First-principles data

1. Ga2Pd5Ca (Immm): DFT (r2SCAN) ωp 4.56 eV, root-mean-square Fermi velocity 7.20 ×10⁵ m/s, ρ0λ product 17.7 ×10⁻¹⁶ Ω m², lowest Drude plasma frequency 3.55 eV, highest plasma frequency ωp in any direction 5.53 eV, resistivity × MFP along the best axis 12.7 ×10⁻¹⁶ Ω m²
2. NiPrSi2 (Cmcm): DFT (r2SCAN) volume-normalized absorption cross section of a small nanosphere in water (400–700 nm) 15 μm²/μm³, volume-normalized absorption cross section of a small nanosphere in water (700–1350 nm) 6.8 μm²/μm³
3. Al2NiTeO6 (C2/c): r2SCAN+U elastic modulus c46 4.9 GPa
4. BaPr2PtO5 (P4/mbm): DFT (r2SCAN) minimum Pt–O interatomic distance 2.01 Å, minimum Pr–O interatomic distance 2.34 Å, minimum Ba–O interatomic distance 2.98 Å
5. InBeKF6 (P2_1/m): DFT (r2SCAN) n(F 2p) per atom summed over filled states 5.6, fluorine 2p band centre (filled states only, valence band top at zero) -1.39 eV
6. InZnSc (P6_3/mmc): DFT (r2SCAN) Sc 3d projected DOS at the Fermi level (states/eV per Sc atom) 1.11, Zn 3d projected DOS at the Fermi level (states/eV per Zn atom) 0.014, In 5s projected DOS at the Fermi level (states/eV per In atom) 0.009, In 5p projected DOS at the Fermi level (states/eV per In atom) 0.29
7. Zr3Co8Al (P3m1): DFT (r2SCAN) ωp 1.30 eV, root-mean-square Fermi velocity 1.04 ×10⁵ m/s, ρ0λ product 33.7 ×10⁻¹⁶ Ω m², lowest Drude plasma frequency 0.88 eV, highest plasma frequency ωp in any direction 1.46 eV, resistivity × MFP along the best axis 27.4 ×10⁻¹⁶ Ω m²
8. Y6Se3S2 (C2/m): DFT (r2SCAN) R at λ = 450 nm 37 %, R at λ = 550 nm 54 %, R at λ = 633 nm 63 %, R at λ = 650 nm 63 %
9. ZnNi4La2Si3 (P-4m2): DFT (r2SCAN) average volume per atom 16 Å3/atom
10. CoTiSc (P-62m): DFT (r2SCAN) reflection dip wavelength λ_dip 600 nm, reflectivity at the dip wavelength 49 %
11. Np2LiKBr8 (P-1): r2SCAN+U spin splitting between the valence band edges 1.31 eV, conduction band edge splitting ΔEc between spin channels 0.73 eV
12. Li2YPuTe4 (P2/m): r2SCAN+rVV10 E_form -1.4 eV/atom
13. IrFe4V (C2/m): DFT (r2SCAN) E_form -0.2 eV/atom
14. MgDy2Si2 (P4/mbm): DFT (r2SCAN) average volume per atom 22 Å3/atom [measured: volume = 21.36 Å³/atom (diffraction)]
15. VEuO4 (I4_1/a): DFT (r2SCAN) hole effective mass in the ab plane 3.3 m_0, hole effective mass along the c axis 7.4 m_0
16. NbTiSb (Pnma): DFT (r2SCAN) avg. Im ε_inter for λ from 800 to 2500 nm 39